Q: What does PBEsol give for PdTiSi2 (Pmn21) (under uniaxial strain of -1% in the [001] direction)?
A: The lattice constant a is 3.919 Å, the lattice constant b is 5.749 Å, the lattice constant c is 4.991 Å, the density is 6.216 g/cm³, the mean distance to the nearest neighbour is 2.515 Å and the shortest distance from Si to its first shell of neighbours is 2.491 Å.

Q: What does PBE give for Y2ScLaO6 (P3m1)?
A: The lattice constant a is 3.691 Å, the lattice constant c is 11.73 Å, the density is 5.492 g/cm³ and the mean distance to the nearest neighbour is 2.267 Å.

Q: What does r²SCAN give for Ir2W3Ti3 (Pmm2) (ε_biax = -1.2% in the (001) plane)?
A: The lattice constant a is 4.877 Å, the lattice constant b is 4.980 Å, the lattice constant c is 5.011 Å, the density is 14.73 g/cm³, the mean distance to the nearest neighbour is 2.534 Å and the shortest distance from Ti to its first shell of neighbours is 2.426 Å.

Task: estimate the r²SCAN result for TiVGe4 (F222) (+3% uniaxial strain along [010]).
Answer: lattice constant a 4.912 Å, lattice constant b 8.762 Å, lattice constant c 8.624 Å, density 6.966 g/cm³, mean distance to the nearest neighbour 2.582 Å and shortest distance from V to its first shell of neighbours 2.591 Å

Q: What does PBEsol give for Al2PtCo (P4/mmm) (under 6 GPa)?
A: The lattice constant a is 2.937 Å, the lattice constant c is 5.781 Å, the density is 10.25 g/cm³, the mean distance to the nearest neighbour is 2.496 Å and the mean distance from the Pt site to its 8 nearest neighbours is 2.604 Å.

Task: estimate the PBE result for AuYNa2Cl6 (Fm-3m).
Answer: lattice constant a 10.64 Å, density 3.005 g/cm³, mean distance to the nearest neighbour 2.854 Å, shortest distance from Cl to its first shell of neighbours 2.616 Å and longest distance from Cl to its first shell of neighbours 2.703 Å

Task: estimate the PBE result for WY6O12 (R-3).
Answer: lattice constant a 9.811 Å, lattice constant c 9.370 Å, density 5.799 g/cm³ and mean distance to the nearest neighbour 2.104 Å
Experiment gives WY6O12 (R-3) a = 9.751, c = 9.309 Å (diffraction). Experiment gives WY6O12 (Fm-3m) a density of 6000 kg/m³.

Task: estimate the PBE result for WTaSi4 (C2/m) (under uniaxial strain of +1.5% in the [100] direction).
Answer: lattice constant a 8.786 Å, lattice constant b 3.244 Å, lattice constant c 6.525 Å, density 9.212 g/cm³, mean distance to the nearest neighbour 2.647 Å and shortest distance from Si to its first shell of neighbours 2.634 Å

Q: What does PBE+D3(BJ) give for NbWSSe3 (P3m1) (+2% biaxial strain in the (0001) plane)?
A: The lattice constant a is 3.385 Å, the lattice constant c is 12.38 Å, the density is 7.380 g/cm³, the mean distance to the nearest neighbour is 2.532 Å, the shortest distance from S to its first shell of neighbours is 2.466 Å and the longest distance from S to its first shell of neighbours is 2.466 Å.

Task: estimate the PBE result for In3Cu7 (C2) (under uniaxial strain of -1% in the [010] direction).
Answer: lattice constant a 9.379 Å, lattice constant b 4.751 Å, lattice constant c 7.330 Å, density 8.753 g/cm³, mean distance to the nearest neighbour 2.647 Å and shortest distance from In to its first shell of neighbours 2.667 Å

Task: estimate the PBEsol result for Ge3Si2C (P3m1) (ε_biax = -1% in the (11-20) plane).
Answer: lattice constant a 3.693 Å, lattice constant c 9.055 Å, density 4.405 g/cm³, mean distance to the nearest neighbour 2.152 Å, shortest distance from Si to its first shell of neighbours 1.883 Å and longest distance from Si to its first shell of neighbours 2.386 Å

Q: What does PBE give for KBaTiBiO6 (F-43m) (at 12 GPa)?
A: The lattice constant a is 8.033 Å, the density is 6.781 g/cm³ and the mean distance to the nearest neighbour is 2.134 Å.

Q: What does PBEsol give for TiSnC2 (R-3m) (ε_biax = -2.4% in the (0001) plane)?
A: The lattice constant a is 3.135 Å, the lattice constant c is 15.77 Å, the density is 7.078 g/cm³, the mean distance to the nearest neighbour is 2.212 Å, the shortest distance from C to its first shell of neighbours is 2.187 Å and the longest distance from C to its first shell of neighbours is 2.288 Å.

Task: estimate the PBE+U result for Fe3YBa2O7 (C2/m).
Answer: lattice constant a 7.701 Å, lattice constant b 23.59 Å, lattice constant c 5.626 Å and β of the conventional cell 133.2 °

Q: What does r²SCAN give for Sn2CSi5 (Cmm2) (under uniaxial strain of -2.25% in the [010] direction)?
A: The lattice constant a is 7.631 Å, the lattice constant b is 7.588 Å, the lattice constant c is 5.560 Å, the density is 4.021 g/cm³, the mean distance to the nearest neighbour is 2.205 Å and the shortest distance from Sn to its first shell of neighbours is 2.286 Å.

Task: estimate the PBEsol result for In2CTe (R3m) (ε_biax = +1% in the (0001) plane).
Answer: lattice constant a 3.987 Å, lattice constant c 21.58 Å, density 6.193 g/cm³, mean distance to the nearest neighbour 2.369 Å, shortest distance from In to its first shell of neighbours 2.173 Å and longest distance from In to its first shell of neighbours 2.326 Å

Q: What does PBE give for ordered In0.75Al0.25As (R3m) (ε_biax = +1.5% in the (0001) plane)?
A: The lattice constant a is 4.359 Å, the lattice constant c is 41.78 Å, the density is 4.864 g/cm³, the mean distance to the nearest neighbour is 2.617 Å, the shortest distance from As to its first shell of neighbours is 2.478 Å and the longest distance from As to its first shell of neighbours is 2.691 Å.

Q: What does PBE+U give for MnTlSr3O6 (C2/c)?
A: The lattice constant a is 9.356 Å, the lattice constant b is 9.800 Å, the lattice constant c is 7.106 Å and the β of the conventional cell is 91.00 °.

Task: estimate the PBEsol result for Ti2Ta3C3Si2 (R3m).
Answer: lattice constant a 3.081 Å, lattice constant c 47.03 Å, density 9.417 g/cm³ and mean distance to the nearest neighbour 2.253 Å

Task: estimate the r²SCAN+D3(BJ) result for Cu2CdSnO4 (I4mm).
Answer: lattice constant a 5.529 Å, lattice constant c 6.491 Å, density 7.067 g/cm³, mean distance to the nearest neighbour 2.045 Å, shortest distance from Cd to its first shell of neighbours 2.378 Å and longest distance from Cd to its first shell of neighbours 2.378 Å

Task: estimate the r²SCAN result for cubic perovskite YAlO3 (Pm-3m).
Answer: lattice constant a 3.681 Å, density 5.456 g/cm³, mean distance to the nearest neighbour 1.993 Å and shortest distance from Al to another atom 1.841 Å
Measurements on YAlO3 (Pnma) find a density of 5.37 g/cm³ (298 K, Ce-activated).

Q: What does r²SCAN give for rocksalt barium oxide (under 2 GPa)?
A: The lattice constant a is 5.537 Å, the density is 6.000 g/cm³, the mean distance to the nearest neighbour is 2.768 Å, the shortest distance from Ba to its first shell of neighbours is 2.768 Å, the longest distance from Ba to its first shell of neighbours is 2.768 Å and the change in volume is -2.490 %.
In experiments on BaO (Fm-3m) at ambient pressure, the density is 5.992 g/cm³. In experiments on BaO (face-centred cubic, Fm-3m) at ambient pressure, a = 5.523 Å.

Q: What does PBEsol give for FePtNi2 (R-3m) (+1% uniaxial strain along [0001])?
A: The lattice constant a is 2.600 Å, the lattice constant c is 24.88 Å, the density is 12.59 g/cm³, the mean distance to the nearest neighbour is 2.492 Å, the shortest distance from Ni to its first shell of neighbours is 2.456 Å and the longest distance from Ni to its first shell of neighbours is 2.666 Å.

Q: What does r²SCAN give for AlCu2Ti3 (Pmmn) (under uniaxial strain of +0.8% in the [010] direction)?
A: The lattice constant a is 2.895 Å, the lattice constant b is 8.704 Å, the lattice constant c is 7.110 Å, the density is 5.519 g/cm³, the mean distance to the nearest neighbour is 2.604 Å and the shortest distance from Ti to its first shell of neighbours is 2.698 Å.